Calculated properties

| formula | space group | system | theory | result | observed |
|---|---|---|---|---|---|
| PbZrO2Se | P4/mmm | at 2.5 GPa | GGA-PBEsol | lowest zone-center optical phonon frequency (negative if imaginary) -201.8 cm⁻¹ | - |
| rhombohedral ordered In0.4Ga0.6As | #160 | - | SevenNet-l3i5 (machine-learned potential) | E_f -0.28 eV per atom | - |
| WTi2VO8 | C222 | +1.2% uniaxial strain along [010] | GGA-PBE | net spin moment 0.22 μB/atom | - |
| orthorhombic ordered Sn0.25Ge0.25Si0.5O2 | #47 | +1.6% uniaxial strain along [010] | GGA-PBEsol | distance from oxygen to the furthest atom in its first coordination sphere 2.224 Å; ⟨ε⊥⟩ -0.125 % | - |
| rhombohedral LaBiFe2O6 | #155 | - | MACE-MPA-0 (machine-learned potential) | lowest zone-center optical phonon frequency (negative if imaginary) -110.6 cm⁻¹ | - |
| orthorhombic HfSnSe4 | #74 | - | GGA-PBEsol | cell volume per atom 26.4 Å3/atom | - |
| MgPb3 | Pm-3m | - | GGA-PBE | lowest zone-center optical phonon frequency (negative if imaginary) 35.97 cm⁻¹ | - |
| hexagonal SiO2 | #180 | +3% biaxial strain in the (0001) plane | GGA-PBE | cell volume per atom 14.3 Å3/atom | unstrained SiO2 (P6222): volume = 13.23 Å³/atom (diffraction) |
| monoclinic ordered In0.5Al1.5O3 | #8 | -0.5% biaxial strain in the (001) plane | PW91 | average electron effective mass 0.34 m_e | - |
| trigonal PbSi3C3Sn | #156 | - | rVV10 | E_f 0.01 eV per atom | - |
| HfVO4 | Pc | - | GGA-PBEsol | mean distance d_avg of the 7 nearest atoms from the V site 2.103 Å | - |
| orthorhombic ordered ZnS0.4Se0.2Te0.4 | #21 | - | MACE-MPA-0 (machine-learned potential) | cell volume per atom 24.5 Å3/atom | - |